Calculated properties

r²SCAN predicts that RbCoTe2 (#164) has a mean atomic volume of 27.8 Å³/atom.

r²SCAN gives titanium(III) oxyfluoride (#31) a mean atomic volume of 11.6 Å³/atom.

r2SCAN+rVV10 predicts that BiSnSe3 (#11) has a mean atomic volume of 28.6 Å³/atom.

r²SCAN predicts that half-Heusler niobium iron antimonide has a mean atomic volume of 17.3 Å³/atom.

r2SCAN+U predicts that Cr3Rh2O12 (P21/c) has a mean atomic volume of 13.8 Å³/atom.

r²SCAN gives Cr2B5 (#164) a mean atomic volume of 7.5 Å³/atom.

r2SCAN+U gives Rb6Ni5O9(O2) (#2) a mean atomic volume of 20.1 Å³/atom.

r²SCAN gives ZnSi2B12 (#62) a mean atomic volume of 9.3 Å³/atom.

r²SCAN predicts that MgAl2TiN4 (#31) has a mean atomic volume of 11.3 Å³/atom.

HSE06 gives Y2Pt2O7 (Fd-3m) a mean atomic volume of 11.9 Å³/atom.

PBEsol predicts that β-molybdenum monoboride has a mean atomic volume of 10.2 Å³/atom. In experiments on MoB (I41/amd), the volume is 10.23 Å³/atom (diffraction).

HSE06 gives ZrSnTe3 (#148) a mean atomic volume of 34.0 Å³/atom.

HSE06+D3 gives Cs3AgZnGaSb3 (#11) (spin-restricted) a mean atomic volume of 35.2 Å³/atom.

HSEsol predicts that Tl2Hg4AlCl9 (#1) has a mean atomic volume of 30.8 Å³/atom.

r²SCAN gives Sr6Ca2ScO9 (P-31m) a mean atomic volume of 15.4 Å³/atom.

r²SCAN gives Na2Ta3S6 (#189) a mean atomic volume of 19.3 Å³/atom.

HSE06 gives Ba2LaAgTi4O12 (I4/mmm) a mean atomic volume of 12.1 Å³/atom.

r²SCAN predicts that TbPoF (#198) has a mean atomic volume of 23.4 Å³/atom.

r²SCAN predicts that Li2CuAs (#216) has a mean atomic volume of 13.1 Å³/atom.

r2SCAN+U predicts that Zr7Ti2O9 (P-62m) has a mean atomic volume of 12.4 Å³/atom.

vdW-DF-cx gives rhodium ditelluride (#166) a mean atomic volume of 24.9 Å³/atom. In the lab, RhTe2 (Pa-3) shows a volume of 22.27 Å³/atom (diffraction).

r2SCAN+rVV10 gives (B3P4H16)(BF4) (#1) a mean atomic volume of 10.6 Å³/atom.

HSE06 predicts that Ca3V2O8 (P21/c) has a mean atomic volume of 16.2 Å³/atom.

r2SCAN+rVV10 predicts that HoMg2S3 (#164) has a mean atomic volume of 18.5 Å³/atom.

r²SCAN gives Hf8C3N4 (#12) a mean atomic volume of 12.7 Å³/atom.

r2SCAN+rVV10 gives AgSbSe (Pnma) a mean atomic volume of 28.9 Å³/atom.

r²SCAN predicts that DyMg7 (#63) has a mean atomic volume of 23.8 Å³/atom.

r2SCAN+rVV10 gives MgHf(BO3)2 (#148) a mean atomic volume of 9.7 Å³/atom.

r2SCAN+rVV10 predicts that MgB2Se4 (#82) has a mean atomic volume of 19.4 Å³/atom.

r2SCAN+rVV10 gives SbNOF6 (#1) a mean atomic volume of 13.1 Å³/atom.

r²SCAN gives MgHf6N8 (#225) a mean atomic volume of 11.8 Å³/atom.

r2SCAN+rVV10 gives Ga2Se5 (#12) a mean atomic volume of 24.9 Å³/atom.